* BaSrCa2Si2O8 (space group P-3), (0001) surface: r²SCAN (remark: perhaps lowered by a distortion) surface formation energy 0.8 J/m²
* Fe4AlGe(20-1) surface (space group C2/m): r²SCAN surface formation energy 1.8 J/m²
* BaO3 (space group P-421m): r2SCANh mean atomic volume 14 Å3/atom
* ordered NaAlTe0.5S1.5 (space group Fmm2): r²SCAN net spin moment 0.0 μB/atom
* CuAuSn (space group I4/mmm): r2SCAN+rVV10 modulus of rigidity (G) 36.6 GPa, Young's modulus (Y) 99 GPa
* CaMn2Ge2 (space group I4/mmm): r²SCAN largest atomic magnetic moment 3.68 μ_B, saturation magnetisation μ_0M_s 0.00 T, Fermi-level spin polarization magnitude 0.00 %, energy change from FM to the most stable non-FM ordering -186.1 meV per magnetic atom; vs observed: ordered moment 2.67 μB (for Mn, 2 K, neutron powder diffraction)
* Si2BP (space group P2221): AFQMC on cohesion (against r2SCAN+rVV10) change in cohesive energy on going from DFT to auxiliary-field QMC -0.15 eV per atom
* Cr3BO6 (space group Pnma): HSE mean atomic volume 9 Å3/atom; vs observed: volume 9.14 Å³/atom (diffraction)
* Rh8Pd(211) surface (space group I4/mmm): r²SCAN workfunction 4.7 eV
* dinickel boride (Ni2B) (space group I4/mcm), (332) facet, no spin: r²SCAN workfunction 5.1 eV
* AgPbF6 (space group P-1): r²SCAN mean atomic volume 15 Å3/atom
* Mn6Fe7 (space group R-3m), (02-21) surface: r²SCAN surface formation energy 2.2 J/m²
* Sr2TeF2 (space group P-3m1): r²SCAN E_f -3.2 eV per atom
* Ti2B3 (space group Cmcm): r²SCAN mean atomic volume 9 Å3/atom
* MgPd4H4 (space group I4/m): HSE computed band-gap energy 0.0 eV
* sodium tetrahydroborate (NaBH4) (space group Pnma): the RPA on a reaction (on r2SCAN's orbitals) mean ΔE_RPA for complete H2 loss 1.07 eV per molecule